First-principles data

With HSE12s, we obtain for Ge1 In1 Mn2 (I4mm, #107) (remark: doubtful: it relaxed to a cell whose proportions differ from the given one's by over 8%) a magnetic moment of 2.2 μB per atom.
Calculations on Li2 P1 Rb1 S4 (I-42m, #121) with vdW-DF-C09 yield a cell volume per atom of 22 Å^3/atom.
Calculations on Hg2Cd4S3Se3 (P3m1) (on the lattice of Hg2Zn4S3Se3) with GW (G0W0@r2SCAN) yield a calculated band gap of 1.1 eV.
Calculations on Al2 Ga1 In1 Sb4 (P-4m2, #115) with r²SCAN yield a direction-averaged lattice contribution to the thermal conductivity at 300 K of 20.10 W m⁻¹ K⁻¹, a phonon thermal conductivity perpendicular to the c-axis at 300 K of 21.99 W m⁻¹ K⁻¹, a lattice thermal conductivity κL along c at 300 K of 16.34 W m⁻¹ K⁻¹ and an average κL at 300 K (isotopically pure) of 20.34 W m⁻¹ K⁻¹.
With PET-OMAD-S (machine-learned potential), we obtain for Cd1 Ge1 Na2 Se2 Te2 (C2, #5) a modulus of rigidity (Hill average) of 11.80 GPa, a VRH Young's modulus of 30.82 GPa, a Hill-averaged Poisson ratio of 0.306, a longitudinal acoustic velocity (polycrystalline average) of 2.957 km s⁻¹, a vt (polycrystal) of 1.564 km s⁻¹ and an elastic-constant Debye temperature TD of 172.0 K.
With HSE06+BSE, we obtain for zircon-type lutetium arsenate (under 6 GPa) (remark: doubtful) a binding energy E_bind of the lowest momentum-direct exciton of 0.689 eV and a BSE refractive index at 589 nm of 1.925.
Calculations on silver aluminium selenide (P-4m2, #115) (+0.75% (001) biaxial strain) with HSE06 yield a calculated band gap of 1.8 eV. As measured, unstrained AgAlSe2 (I-42d) has a band gap of 2.55 eV.
Calculations on GaBNP (Pmc21) with GW (G0W0@r2SCAN) yield a calculated smallest valence-to-conduction band gap at the same k-point of 1.637 eV.
Calculations on Cu6 In1 Mg1 (P-6m2, #187) with r2SCAN+rVV10 yield a formation energy from the elements of 0.0 eV atom⁻¹.
Calculations on Hf3 Rh2 Ti1 (P4mm, #99) (-0.75% (001) biaxial strain) with r²SCAN yield an average DOS within approximately ±0.2 eV of the Fermi level of 0.624 states/eV per atom, a strain energy of 1.246 meV atom⁻¹ and an average in-plane stress (tensile positive) of -1.572 GPa.
Calculations on H4 K1 Rb3 (Cmmm, #65) with PET-OMat-S (machine-learned potential) yield a modulus of rigidity (Hill average) of 8.81 GPa, a VRH Young's modulus of 20.90 GPa, a Hill-averaged Poisson ratio of 0.187, a longitudinal acoustic velocity (polycrystalline average) of 3.125 km s⁻¹, a vt (polycrystal) of 1.940 km s⁻¹ and an elastic-constant Debye temperature TD of 213.4 K.
Calculations on S1 Sc2 Te1 (P63/mmc, #194) (-3.6% (0001) biaxial strain) with r²SCAN yield an average DOS within approximately ±0.2 eV of the Fermi level of 0.293 states/eV per atom, a strain energy of 26.02 meV atom⁻¹ and an average in-plane stress (tensile positive) of -5.717 GPa.
With PBEsol, we obtain for NaBiS2 (R3m) a formation energy from the elements of -0.7 eV atom⁻¹.
Calculations on PdSbAs (Pmn21) with PBEsol yield an elastic-constant Debye temperature TD of 253.8 K.
Calculations on delafossite ScCuO2 (R-3m, #166) (+1.5% (11-20) biaxial strain) with rigid-ion Morse (force field) yield a strain energy of 6.865 meV atom⁻¹ and an average in-plane stress (tensile positive) of 5.582 GPa.
Calculations on Ta5Mo2 (R-3m) with PET-OMat-S (machine-learned potential) yield a bulk modulus B of 205 GPa.